First-principles data

TaNbN2 [P-6m2] by PBEsol -> elastic constant C33 833.3 GPa, elastic constant C44 244.8 GPa, Poisson's ratio (Hill average) 0.218, longitudinal speed of sound in a polycrystal 7.569 km/s, transverse speed of sound in a polycrystal 4.544 km/s, elastic Debye temperature 680.3 K
Sr2ZnN2 [I4/mmm] by PBEsol -> elastic constant C33 184.0 GPa, elastic constant C44 22.40 GPa, Poisson's ratio (Hill average) 0.280, longitudinal speed of sound in a polycrystal 5.056 km/s, transverse speed of sound in a polycrystal 2.794 km/s, elastic Debye temperature 350.6 K
TaHf2C3 [No. 164] by PBEsol -> elastic constant C33 534.3 GPa, elastic constant C44 232.1 GPa, Drude plasma energy (mean over directions) 5.203 eV, Drude plasma energy (in the basal plane) 5.186 eV, Drude plasma energy (along c) 5.237 eV, resistivity times mean free path, ρλ (mean over directions) 13.30 10⁻¹⁶ Ω m²
Ga3P2N [No. 119] by PBEsol -> elastic constant C33 151.7 GPa, elastic constant C44 75.20 GPa, Poisson's ratio (Hill average) 0.258, Vickers hardness (empirical estimate) 9.175 GPa, longitudinal speed of sound in a polycrystal 6.306 km/s, transverse speed of sound in a polycrystal 3.600 km/s
SrGaSnH [P3m1], -0.8% biaxial strain in the (0001) plane by PBEsol -> elastic constant C33 55.67 GPa, elastic constant C44 33.41 GPa, energy relative to the unstrained cell 1.192 meV/atom, mean in-plane stress, positive in tension -1.045 GPa, Poisson's ratio (Hill average) 0.203, longitudinal speed of sound in a polycrystal 4.125 km/s
BeZnSe2 [No. 156] by PBEsol -> elastic constant C33 156.2 GPa, elastic constant C44 31.11 GPa, Poisson's ratio (Hill average) 0.279, longitudinal speed of sound in a polycrystal 4.931 km/s, transverse speed of sound in a polycrystal 2.731 km/s, elastic Debye temperature 336.1 K
zircon (ZrSiO4), pressurized to 20 GPa by PBEsol -> elastic constant C33 563.8 GPa, elastic constant C44 114.1 GPa, Poisson's ratio (Hill average) 0.340, longitudinal speed of sound in a polycrystal 9.561 km/s, transverse speed of sound in a polycrystal 4.713 km/s, elastic Debye temperature 728.2 K [measured: ZrSiO4 (zircon, I41/amd) at ambient pressure: C33 = 489.6 GPa, C44 = 113.6 GPa (single crystal, set iii of three), Poisson's ratio = 0.25 (298 K), longitudinal speed of sound = 8.935 km/s (single crystal, 298 K, Hill average from single-crystal elastic constants, ultrasonic pulse), transverse speed of sound = 4.828 km/s (single crystal, 298 K, Hill average from single-crystal elastic constants, ultrasonic pulse), Debye temperature = 725 K (from elastic constants)]
Hf2ZrTaN4 [No. 119] by r2SCAN -> elastic constant C33 636.1 GPa, elastic constant C44 112.7 GPa, Poisson's ratio (Hill average) 0.271, longitudinal speed of sound in a polycrystal 6.365 km/s, transverse speed of sound in a polycrystal 3.568 km/s, elastic Debye temperature 524.8 K
ScInN2 [No. 160], under biaxial strain of -0.8% in the (0001) plane by PBEsol -> elastic constant C33 240.1 GPa, elastic constant C44 32.54 GPa, energy relative to the unstrained cell 1.669 meV/atom, mean in-plane stress, positive in tension -2.220 GPa, Poisson's ratio (Hill average) 0.362, longitudinal speed of sound in a polycrystal 6.255 km/s
CuAu-ordered GaAlN2, under biaxial strain of +1% in the (001) plane by PBEsol -> elastic constant C33 254.6 GPa, elastic constant C44 161.8 GPa, energy relative to the unstrained cell 1.547 meV/atom, Poisson's ratio (Hill average) 0.255, longitudinal speed of sound in a polycrystal 8.457 km/s, transverse speed of sound in a polycrystal 4.853 km/s
Ca2ZnN2 [No. 139] by PBEsol -> elastic constant C33 239.2 GPa, elastic constant C44 28.66 GPa, Poisson's ratio (Hill average) 0.269, longitudinal speed of sound in a polycrystal 6.425 km/s, transverse speed of sound in a polycrystal 3.610 km/s, elastic Debye temperature 478.5 K
Ga2AlN3 [No. 156] by PBEsol -> elastic constant C33 407.0 GPa, elastic constant C44 94.60 GPa, Poisson's ratio (Hill average) 0.260, Vickers hardness (empirical estimate) 16.64 GPa, longitudinal speed of sound in a polycrystal 8.076 km/s, transverse speed of sound in a polycrystal 4.599 km/s
rutile IrO2 by PBEsol -> elastic constant C33 667.3 GPa, elastic constant C44 110.5 GPa, Poisson's ratio (Hill average) 0.346
GaAlP2 [No. 115] by PBEsol -> elastic constant C33 131.2 GPa, elastic constant C44 62.85 GPa, Poisson's ratio (Hill average) 0.261, Vickers hardness (empirical estimate) 7.423 GPa, longitudinal speed of sound in a polycrystal 6.834 km/s, transverse speed of sound in a polycrystal 3.888 km/s
chalcopyrite AgGaTe2 by PBEsol -> elastic constant C33 62.12 GPa, elastic constant C44 24.34 GPa, Poisson's ratio (Hill average) 0.336, longitudinal speed of sound in a polycrystal 3.490 km/s, transverse speed of sound in a polycrystal 1.736 km/s, elastic Debye temperature 187.0 K [measured: longitudinal speed of sound = 2.99 km/s, Debye temperature = 212 K (chalcopyrite)]
ZrIrSi3 [I4mm] by PBE -> elastic constant C33 264.0 GPa, elastic constant C44 24.15 GPa, Poisson's ratio (Hill average) 0.395, longitudinal speed of sound in a polycrystal 5.075 km/s, transverse speed of sound in a polycrystal 2.112 km/s, elastic Debye temperature 280.9 K